Computed values

| formula | space group | system | method | remark | result | expt. |
|---|---|---|---|---|---|---|
| ordered NaTa₀.₅Nb₀.₅O₃ | R3, No. 146 | (0001) biaxial strain, ε∥ = +1.5%, ε⊥ = 0 | PBE0@PBE | - | calculated VBM–CBM gap 6.9 eV | - |
| Mg₂SbI | R3m, No. 160 | - | SevenNet-l3i5+D3(BJ) (machine-learned potential) | - | elastic constant C44 8.01 GPa | - |
| ordered Sn₀.₅Si₀.₅O₂ | F4̄3m, No. 216 | - | HSE06@PBE | - | calculated smallest direct gap 4.940 eV | - |
| TaLuO₄ | P2₁, No. 4 | - | MACE-MPA-0 (machine-learned potential) | - | G_VRH 90.99 GPa; VRH-averaged elastic modulus E 235.6 GPa; Poisson's ratio (Voigt–Reuss–Hill average) 0.294; longitudinal wave velocity of the polycrystalline aggregate 5.639 km/s; vt (polycrystal) 3.044 km/s; Debye temperature from elastic constants 443.9 K | - |
| Pd₃PtSi₄ | P4mm, No. 99 | - | PBEsol | - | near-Fermi-level density of states (DOS, window half-width ≈ 0.2 eV) 0.240 states/eV per atom | - |
| W4SSe6Te | Cm | -2.25% biaxial strain in the (100) plane, other dimensions held | r2SCAN+D3(BJ) | - | directionally averaged hole effective mass (harmonic mean) 1.036 m_e; strain energy per atom 16.71 meV per atom; average in-plane stress (σxx + σyy)/2 (tensile > 0) -5.889 GPa | - |
| ordered Mg₀.₅Zn₀.₅WO₄ | P2, No. 3 | - | HSE06@PBE | - | calculated VBM–CBM gap 4.9 eV | - |
| vacancy-ordered double perovskite Cs₂TeI₆ | - | - | r²SCAN | without LO-TO splitting | highest optical phonon frequency at Γ 156 cm^-1 | - |
| La3In4Cl | I4/mcm | - | r2SCAN+rVV10 | - | near-Fermi-level density of states (DOS, window half-width ≈ 0.4 eV) 0.366 states/eV per atom | - |
| wurtzite MgO | - | keeping the ZnO lattice | PBE+D3 | - | elastic constant C33 167.9 GPa; elastic constant C44 45.19 GPa; Poisson's ratio (Voigt–Reuss–Hill average) 0.343; longitudinal wave velocity of the polycrystalline aggregate 8.107 km/s; vt (polycrystal) 3.967 km/s; Debye temperature from elastic constants 578.4 K | unstrained MgO (Fm-3m): longitudinal speed of sound = 9.5 km/s (298 K), Debye temperature = 946 K (limit as T approaches 0 K); unstrained MgO (rock salt, Fm-3m): Poisson's ratio = 0.18 (293 K), transverse speed of sound = 6.014 km/s (300 K, Hill average of single-crystal constants, ultrasonic pulse) |
| NiSi | Pmmn, No. 59 | - | PBEsol | - | a 2.963 Å; b lattice parameter 3.264 Å; lattice constant c 4.677 Å; volumetric mass density 6.372 g/cc; mean nearest-neighbour distance 2.334 Å | a = 3.021 Å (synchrotron powder XRD, on the paper's own axes); NiSi (orthorhombic, Pnma): density = 5.97 g/cm³ (calculated from X-ray lattice constants) |
| Hg₂AgAu | Fm3̄m, No. 225 | - | PBEsol | - | near-Fermi-level density of states (DOS, window half-width ≈ 0.2 eV) 0.283 states/eV per atom; average Fermi velocity 12.83 10⁵ m/s; elastic constant C11 103.6 GPa; elastic constant C12 108.9 GPa; elastic constant C44 33.58 GPa | - |